Within r²SCAN, YScGaN3 (Imm2) (at 10 GPa) is found to have a V/N of 11.4 Å3/atom.
Within r2SCAN+D3(BJ), Sn2HfS4Se2 (C2/m) is found to have a V/N of 24.2 Å3/atom.
Rb3AlF6 (I4/m) was studied in PET-MAD-S 1.6 (machine-learned potential), where its V/N equals 17.2 Å3/atom.
Within MACE-MPA-0 (machine-learned potential), Y2Ir6Al (C2/m) is found to have a V/N of 17.8 Å3/atom.
In2Sc3GaN6 (Pm) was studied in WC, where its V/N equals 11.5 Å3/atom.
Within GGA-PBEsol, tungsten monophosphide (I4_1/amd) is found to have a V/N of 14.6 Å3/atom. Experimentally, WP (Pnma) has a volume of 14.39 Å³/atom (diffraction).
TaV2Rh3Ni6 (C2/m) (+3% biaxial strain in the (100) plane) was studied in GGA-PBEsol, where its V/N equals 12.5 Å3/atom.
Li2SiSeO6 (R3) was studied in LDA, where its V/N equals 8.9 Å3/atom.
Within PET-MAD-S 1.6 (machine-learned potential), Na2CdGeS4 (Pmn2_1) is found to have a V/N of 25.2 Å3/atom.
cobalt mononitride (F-43m) was studied in MACE-MPA-0 (machine-learned potential), where its V/N equals 9.5 Å3/atom.
Within HSE06+D3, IrNO2F6 (Cmmm) is found to have a V/N of 13.6 Å3/atom.
Within TM, elemental silicon (Ia-3) (-1.5% uniaxial strain along [110]) is found to have a V/N of 17.6 Å3/atom. Measurements on unstrained Si (Ia-3) find a volume of 18.26 Å³/atom (diffraction).
Within GGA-PBEsol, Au5In2 (Cccm) is found to have a V/N of 18.7 Å3/atom.
Within rSCAN, InRhCo2C (P4/mmm) (remark: doubtful: a missing or small moment may come from starting with too little spin, or none) is found to have a V/N of 11.9 Å3/atom.
C22H4F8O2 (P-1) was studied in HSE06+D3(BJ), where its V/N equals 11.0 Å3/atom. Experiment gives it a volume of 11.08 Å³/atom (296 K, diffraction).
Within HSE06, SrIn (P6_3/mmc) is found to have a V/N of 42.1 Å3/atom.
FePd3 (P4/mmm) was studied in OFR2, where its V/N equals 14.1 Å3/atom.
Within vdW-DF-cx, Pb3HgTe4 (P4/mmm) (at 2 GPa) is found to have a V/N of 31.4 Å3/atom.
IrTaO4 (P2/c) was studied in SevenNet-l3i5 (machine-learned potential), where its V/N equals 11.4 Å3/atom.
ordered GaAs0.25Sb0.75 (I-42m) was studied in r²SCAN, where its V/N equals 27.2 Å3/atom.
Within r²SCAN, Nb4Ir3Pt (P2/m) is found to have a V/N of 15.9 Å3/atom.
Rh2Co3 (Fmmm) was studied in GGA-PBEsol, where its V/N equals 12.1 Å3/atom.
Within PET-MAD-S 1.6 (machine-learned potential), Ag2ZnSiSe2Te2 (C2) is found to have a V/N of 26.8 Å3/atom.
Ti3Ta2NbGe4 (Amm2) (+1% biaxial strain in the (001) plane) was studied in r²SCAN, where its V/N equals 16.4 Å3/atom.